Simulation summary

Q: What does GW (G₀W₀@r2SCAN) give for CrMg2N4Sr [Pmn2_1]?
A: The computed max. energy gap near EF is 3.270 eV and the computed highest occupied to lowest unoccupied eigenvalue gap is 3.270 eV.

Q: What does hybrid DFT (HSE06) give for Br4CaSn [C2/m]?
A: The computed max. energy gap near EF is 3.254 eV and the computed highest occupied to lowest unoccupied eigenvalue gap is 3.254 eV.

Q: What does DD-r2SCANH give for a substitutional In impurity at the B site (InB) in Ag2AlBS4 [I-4] (1/5 substitution)?
A: The computed max. energy gap near EF is 3.420 eV and the computed highest occupied to lowest unoccupied eigenvalue gap is 3.420 eV.

Q: What does DFT (LDA) give for a neutral Se-on-Pb antisite (SePb) (next to 4 S and 2 Te) in Pb8S5SeTe2 [P2/m] (32 atoms per supercell)?
A: The computed max. energy gap near EF is 0.320 eV and the computed highest occupied to lowest unoccupied eigenvalue gap is 0.320 eV.

Q: What does DFT (LDA) give for a substitutional B impurity at the Ge site (BGe) in thortveitite-type scandium pyrogermanate [C2/m] (1/6 substitution)?
A: The computed max. energy gap near EF is 3.584 eV and the computed highest occupied to lowest unoccupied eigenvalue gap is 0.396 eV.

Task: estimate the HISS result for a neutral Ge-on-Hf antisite (GeHf) (site 2 of 2) in GeHf2O8Ti [P2] (36 atoms per supercell).
Answer: computed max. energy gap near EF 5.514 eV and computed highest occupied to lowest unoccupied eigenvalue gap 5.514 eV

Task: estimate the r2SCAN+D3(BJ) result for a neutral Br vacancy (VBr) (next to 2 Ca and 1 Hg) in Br6Ca2Hg [C2/m] (27 atoms per supercell) (remark: doubtful: the moment doesn't fit the electron count, so bands are partly filled on this k-mesh).
Answer: computed max. energy gap near EF 1.198 eV and computed highest occupied to lowest unoccupied eigenvalue gap 0.000 eV

Task: estimate the hybrid DFT (HSE06) result for Ca7CuO12Pt2 [C2] (remark: doubtful).
Answer: computed max. energy gap near EF 3.167 eV

Q: What does HSE12s give for S substituting for F (2-fold site) in YCoF5 [C2/c] (1 in 20) (remark: doubtful)?
A: The computed max. energy gap near EF is 2.595 eV.

Q: What does DFT-PBEsol give for a substitutional Bi impurity at the Ni site (BiNi) in AlLa3NiS7 [P6_3] (1/4 substitution) (remark: not the ground state; doubtful)?
A: The computed max. energy gap near EF is 0.530 eV.

Q: What does HSE06+D3(BJ) give for a neutral S-on-Br antisite (SBr) in AlBrS [C2/m] (36 atoms per supercell)?
A: The computed max. energy gap near EF is 3.551 eV, the computed highest occupied to lowest unoccupied eigenvalue gap is 0.119 eV, the M_tot per cell is 1 Bohr magnetons and the maximum local spin moment is 0.470 Bohr magnetons.

Task: estimate the hybrid DFT (HSE06) result for a substitutional Ba impurity at the Ca site (BaCa) in CaCu3O4 [Cmmm] (1/4 substitution) (remark: doubtful).
Answer: computed max. energy gap near EF 2.524 eV, computed highest occupied to lowest unoccupied eigenvalue gap 2.524 eV, M_tot per cell 4 Bohr magnetons and maximum local spin moment 0.652 Bohr magnetons

Experiment gives Sr2SnO4 (Cmce) an optical gap of 4.6 eV (roughly, at an unstated temperature, by optical absorption).
Task: estimate the HISS result for Sr2SnO4 [P42/ncm].
Answer: computed max. energy gap near EF 5.553 eV and computed highest occupied to lowest unoccupied eigenvalue gap 5.553 eV

In experiments on undoped CuO2Sc (3-layer polytype, R-3m), the optical gap is 3.88 eV (powder, UV-vis absorption spectra).
Q: What does DFT-PBEsol give for a substitutional Cr impurity at the Sc site (CrSc) in 3R-CuO2Sc (1/7 substitution)?
A: The computed max. energy gap near EF is 1.719 eV and the computed highest occupied to lowest unoccupied eigenvalue gap is 1.719 eV.

Q: What does rev-vdW-DF2 give for BiNaO6Sc2 [R3]?
A: The computed max. energy gap near EF is 2.430 eV and the computed highest occupied to lowest unoccupied eigenvalue gap is 1.865 eV.

Task: estimate the B1WC result for a substitutional Ge impurity at the Sn site (GeSn) (next to 4 S and 2 Se) in Pb2S3SeSn2 [Pm] (1/8 substitution) (remark: doubtful).
Answer: computed max. energy gap near EF 0.391 eV and computed highest occupied to lowest unoccupied eigenvalue gap 0.391 eV

Q: What does mBEEF give for a substitutional Cd impurity at the Mg site (CdMg) in double perovskite GeLa2MgO6 (1/4 substitution)?
A: The computed max. energy gap near EF is 4.633 eV and the computed highest occupied to lowest unoccupied eigenvalue gap is 4.633 eV.

Q: What does hybrid DFT (HSE06) give for BaCa3Se4 [P4/mmm]?
A: The computed max. energy gap near EF is 2.841 eV and the computed highest occupied to lowest unoccupied eigenvalue gap is 2.841 eV.

Q: What does hybrid DFT (HSE06) give for a neutral Hf interstitial in HfPt2O6 [P-31m] (27-atom cell) (remark: doubtful)?
A: The computed max. energy gap near EF is 0.937 eV.

Q: What does DSH give for neutral interstitial O (O_i) in Mg3O7Zn4 [C2] (28 atoms per supercell)?
A: The computed max. energy gap near EF is 5.255 eV and the computed highest occupied to lowest unoccupied eigenvalue gap is 5.255 eV.

Q: What does hybrid DFT (HSE06) give for CdMgSeTe [I2_12_12_1]?
A: The computed max. energy gap near EF is 2.155 eV and the computed highest occupied to lowest unoccupied eigenvalue gap is 2.155 eV.

Q: What does hybrid DFT (HSE06) give for a substitutional vanadium impurity at the Sc site in wolframite-type scandium tantalate (1/4 substitution)?
A: The computed max. energy gap near EF is 3.241 eV, the computed highest occupied to lowest unoccupied eigenvalue gap is 3.241 eV, the M_tot per cell is 2 Bohr magnetons and the maximum local spin moment is 1.679 Bohr magnetons.

Q: What does DFT (LDA) give for a neutral Se-on-Sn antisite (SeSn) (next to 5 S and 1 Se) in a sheet of S4Se2Sn3 (27 atoms per supercell)?
A: The computed max. energy gap near EF is 1.044 eV and the computed highest occupied to lowest unoccupied eigenvalue gap is 1.044 eV.

In the lab, MgB7 (Imma) shows a band gap of 1.9 eV (single crystal, UV-vis spectroscopy).
Task: estimate the HSEsol result for MgB7 (magnesium heptaboride) [Imma].
Answer: computed max. energy gap near EF 2.142 eV and computed highest occupied to lowest unoccupied eigenvalue gap 2.142 eV

Q: What does hybrid DFT (HSE06) give for S substituting for O (site 2 of 3) in Bi2Ge2O7 [C2/m] (1 in 21)?
A: The computed max. energy gap near EF is 3.168 eV and the computed highest occupied to lowest unoccupied eigenvalue gap is 3.168 eV.

Q: What does DFT-PBEsol give for a neutral Zn vacancy (VZn) (next to 4 S) in Mg2S4SeZn3 [Cm] (30 atoms per supercell) (remark: doubtful: the moment doesn't fit the electron count, so bands are partly filled on this k-mesh)?
A: The computed max. energy gap near EF is 2.260 eV and the computed highest occupied to lowest unoccupied eigenvalue gap is 0.000 eV.

Q: What does DD-r2SCANH+SOC give for a substitutional Te impurity at the Se site (TeSe) in AlAtSe [C2/m] (1/12 substitution)?
A: The computed max. energy gap near EF is 2.289 eV and the computed highest occupied to lowest unoccupied eigenvalue gap is 2.289 eV.

Task: estimate the HSE12 result for AgInO4Pt [Imma].
Answer: computed max. energy gap near EF 2.463 eV and computed highest occupied to lowest unoccupied eigenvalue gap 2.463 eV

Q: What does N12 give for a substitutional In impurity at the Ga site (InGa) in Ga2S2Te [I4_1md] (1/12 substitution)?
A: The computed max. energy gap near EF is 2.143 eV and the computed highest occupied to lowest unoccupied eigenvalue gap is 2.143 eV.

Task: estimate the hybrid DFT (HSE06) result for B2NP [Pmn2_1].
Answer: computed max. energy gap near EF 1.097 eV and computed highest occupied to lowest unoccupied eigenvalue gap 1.097 eV

Q: What does hybrid DFT (HSE06) give for a substitutional Ga impurity at the Pb site (GaPb) in AgCsF6Pb [P312] (x_Ga = 25%) (remark: doubtful: the cell isn't fully relaxed)?
A: The computed max. energy gap near EF is 2.151 eV, the computed highest occupied to lowest unoccupied eigenvalue gap is 1.818 eV, the M_tot per cell is 1 Bohr magnetons and the maximum local spin moment is 0.638 Bohr magnetons.

Task: estimate the DFT-PBEsol result for Al2GaN6Sc3 [Pm].
Answer: computed max. energy gap near EF 0.844 eV and computed highest occupied to lowest unoccupied eigenvalue gap 0.844 eV